How well do first-principles methods describe tetragonal Cr2B?

Lattice constant c: experiment: 4.32 Å (CuAl2 type); 4.31 Å (Fe2B type) | calculated: DFT (r2SCAN) 4.244 Å; DFT (PBEsol) 4.233 Å
Lattice constant a: experiment: 5.185 Å (diffraction); 5.18 Å (CuAl2 type) | calculated: DFT (PBEsol) 5.083 Å; DFT (r2SCAN) 5.109 Å
Density: experiment: 6.53 g/cm³ (tetragonal) | calculated: DFT (r2SCAN) 6.88 g/cm³; DFT (PBE) 6.77 g/cm³; DFT (PBEsol) 6.96 g/cm³; revTPSS 6.92 g/cm³
Volume: experiment: 9.67 Å³/atom (diffraction) | calculated: MACE-MPA-0 (machine-learned potential) 9.406 Å³/atom; MS-PBEl 9.206 Å³/atom; DFT (r2SCAN) 9.23 Å³/atom; PET-OMAD-S (machine-learned potential) 9.123 Å³/atom; optB88-vdW 9.356 Å³/atom; PET-OMat-S (machine-learned potential) 9.42 Å³/atom; DFT-LDA 8.917 Å³/atom; DFT (PBE) 9.39 Å³/atom; WC 9.177 Å³/atom; rMS-RPBEl 9.241 Å³/atom; DFT (PBEsol) 9.125 Å³/atom; vdW-DF3-opt2 9.239 Å³/atom; r²SCAN+rVV10 9.184 Å³/atom; hybrid DFT (HSE06) 9.05 Å³/atom
Band gap: experiment: 0 eV (tetragonal, metallic, no gap) | calculated: optB88-vdW 0.00 eV; TPSS 0.00 eV; DFT (PBE) 0.00 eV; WC 0.00 eV; revTPSS 0.00 eV; DFT (PBEsol) 0.00 eV; mBEEF 0.00 eV; TM 0.00 eV; MVS 0.00 eV; vdW-DF3-opt2 0.00 eV; DFT-LDA 0.00 eV; DFT (r2SCAN) 0.00 eV; hybrid DFT (HSE06) 0.00 eV; r²SCAN-L 0.00 eV